Cs3RbCu2P2 (space group No. 6), -2.4% biaxial strain in the (100) plane
functional: PBEsol+D3(BJ)
calculated minimum direct band gap: 0.893 eV

Ga4AlN3Sb2 (space group No. 160)
functional: GGA-PBEsol
ΔEf: -0.4 eV atom⁻¹

Te (space group P3121), at 1 GPa
functional: DFT-LDA
average volume per atom: 30 Å³ per atom
expt.: Te (P3121) at ambient pressure: volume 33.94 Å³/atom (diffraction)

InGa2Al3As6 (space group No. 156)
functional: GGA-PBEsol
minimum optical phonon frequency ω_min at the Γ point (imaginary modes negative): 33.18 1/cm

CrB-type YSi, -4.5% uniaxial strain along [010]
functional: r²SCAN
minimum optical phonon frequency ω_min at the Γ point (imaginary modes negative): 156.9 1/cm

VCuNi (space group No. 187), on the lattice of VPtNi
functional: GGA-PBEsol
minimum optical phonon frequency ω_min at the Γ point (imaginary modes negative): -141.1 1/cm

ScTi2TaO8 (space group No. 119)
functional: r²SCAN
calculated minimum direct band gap: 3.220 eV

PdIn2F6 (space group No. 225)
functional: TASK
calculated minimum direct band gap: 1.022 eV

BiTaO4 (space group No. 8)
functional: GGA-PBEsol
remark: without LO-TO splitting
top zone-centre optical mode: 730 1/cm

half-Heusler HfIrAs
functional: PET-OMat-S (machine-learned potential)
B0: 173 GPa

WGe2 (space group No. 139), +1% uniaxial strain along [110]
functional: BLYP
N(E) within ~0.2 eV of EF: 0.344 states/eV per atom
avg. Fermi velocity vF: 4.179 10⁵ m/s
energy relative to the unstrained structure: 1.477 meV atom⁻¹
uniaxial normal stress (compression negative): 2.756 GPa

Ni5InP (space group No. 123)
functional: vdW-DF2
average volume per atom: 14 Å³ per atom

Ba3SrCu4Sb4 (space group No. 12)
functional: r2SCAN+SOC
remark: doubtful: it includes the strain energy of another functional's geometry
ΔEf: -0.8 eV atom⁻¹

HfCuAl (space group No. 71)
functional: EV93
N(E) within ~0.2 eV of EF: 0.680 states/eV per atom

NbIrCo2 (space group No. 123)
functional: r2SCAN+rVV10
N(E) within ~0.2 eV of EF: 0.669 states/eV per atom
avg. Fermi velocity vF: 3.486 10⁵ m/s

CoGa2 (space group No. 123)
functional: HSE
N(E) within ~0.4 eV of EF: 0.391 states/eV per atom
frequency of the highest optical mode at Γ in the computed cell: 333.9 1/cm